We ran rigid-ion Morse (force field) on Si2GeO6 (space group C222) (at 7.5 GPa) and found that its average volume per atom is 14.1 Å^3/atom. When ordered Ta1.5Nb0.5C (space group P2/m) is calculated with MACE-MPA-0 (machine-learned potential), the average volume per atom is 13.9 Å^3/atom. When 2H-AlP is calculated with PBEsol, the average volume per atom is 20.5 Å^3/atom. We ran PET-OMat-S (machine-learned potential) on Ga5AlP3As3 (space group Cm) and found that its average volume per atom is 22.3 Å^3/atom. When Sr2Fe2OS2F2 (space group I4/mmm) is calculated with PET-OMat-S (machine-learned potential), the average volume per atom is 17.1 Å^3/atom. In experiments on it, the volume is 16.32 Å³/atom (293 K, diffraction). We ran PBE+D2 on In2GaSb2As (space group Imm2) and found that its average volume per atom is 29.7 Å^3/atom. We ran r2SCAN on wurtzite MgTe and found that its average volume per atom is 33.7 Å^3/atom. In the lab, it shows a volume of 33.00 Å³/atom (diffraction). We ran LDA on BN (space group P-6m2) and found that its average volume per atom is 8.5 Å^3/atom. Experiment gives BN (F-43m) a volume of 5.91 Å³/atom (diffraction). We ran PBEsol on the Zr-Pt-Al compound ZrPtAl2 (space group Pmma) and found that its average volume per atom is 16.4 Å^3/atom. We ran PBEsol on Hf3GeO8 (space group P-4m2) and found that its average volume per atom is 10.6 Å^3/atom. We ran PBE on the Ni-Pd compound Ni3Pd (space group Cmmm) and found that its average volume per atom is 12.4 Å^3/atom. We ran PET-OMat-S (machine-learned potential) on the Fe-Mn compound Fe13Mn3 (space group P4/mmm) and found that its average volume per atom is 11.3 Å^3/atom. We ran PBEsol on ordered Hf0.4Zr0.6N (space group I4/mmm) and found that its average volume per atom is 11.6 Å^3/atom. We ran PBE on the Sr-Na-In-Hg compound SrNaInHg (space group P4/nmm) and found that its average volume per atom is 30.2 Å^3/atom. When WTa3Se4Te4 (space group P3m1) (+0.5% uniaxial strain along [0001]) is calculated with rVV10, the average volume per atom is 25.3 Å^3/atom. We ran CHGNet 0.3.0 (machine-learned potential) on lead germanide (PbGe) (space group F-43m) and found that its average volume per atom is 34.1 Å^3/atom. When ordered Cd0.5Zn0.5S0.5Se0.5 (space group P3m1) (-0.75% biaxial strain in the (0001) plane) is calculated with PBEsol, the average volume per atom is 23.6 Å^3/atom. When the Co-Cu-Al compound CoCuAl2 (space group P3m1) is calculated with MACE-MPA-0 (machine-learned potential), the average volume per atom is 13.4 Å^3/atom. We ran r2SCAN on rutile ZnF2 and found that its average volume per atom is 11.5 Å^3/atom. In experiments on ZnF2 (P42/mnm), the volume is 11.56 Å³/atom (293 K, diffraction). We ran PBE on BaHfS3 (space group I4/mcm) and found that its average volume per atom is 24.7 Å^3/atom. When hafnium tantalum oxide (HfTa3O8) (space group C2/m) is calculated with PBEsol, the average volume per atom is 11.9 Å^3/atom. When copper cadmium titanium telluride (Cu2CdTiTe4) (space group I-42m) (+1% uniaxial strain along [110]) is calculated with PBEsol, the average volume per atom is 28.8 Å^3/atom. When the Li-Rh-Al compound Li2RhAl (space group F-43m) (+1.2% uniaxial strain along [110]) is calculated with MACE-MPA-0 (machine-learned potential), the average volume per atom is 13.7 Å^3/atom. In experiments on unstrained Li2RhAl (F-43m), the volume is 13.57 Å³/atom (diffraction). We ran PET-MAD-S 1.6 (machine-learned potential) on SiO2 (space group P1) and found that its average volume per atom is 17.0 Å^3/atom. When it is measured, the volume is 14.74 Å³/atom (diffraction). We ran LDA on GaAlNSb (space group Pmm2) and found that its average volume per atom is 17.9 Å^3/atom. We ran rev-vdW-DF2 on Pt3TeSe5 (space group P3m1) (+2.4% biaxial strain in the (0001) plane) and found that its average volume per atom is 21.5 Å^3/atom. When cadmium telluride (CdTe) (space group P6_3/mmc) is calculated with PBE+D3(BJ), the average volume per atom is 27.7 Å^3/atom. In the lab, CdTe (F-43m) shows a volume of 34.01 Å³/atom (diffraction). When the Co-Cu compound CoCu (space group P-6m2) is calculated with PET-OMat-S (machine-learned potential), the average volume per atom is 11.3 Å^3/atom. We ran LDA on SnCdO2 (space group P4mm) and found that its average volume per atom is 16.1 Å^3/atom. We ran r²SCAN+rVV10 on AlB2N2As (space group Cm) and found that its average volume per atom is 14.1 Å^3/atom. When beta-GeTe is calculated with CHGNet 0.3.0 (machine-learned potential), the average volume per atom is 27.2 Å^3/atom. When it is measured, the volume is 26.81 Å³/atom (diffraction). When the Rh-Cu compound RhCu (space group Pmma) is calculated with PBE, the average volume per atom is 13.3 Å^3/atom.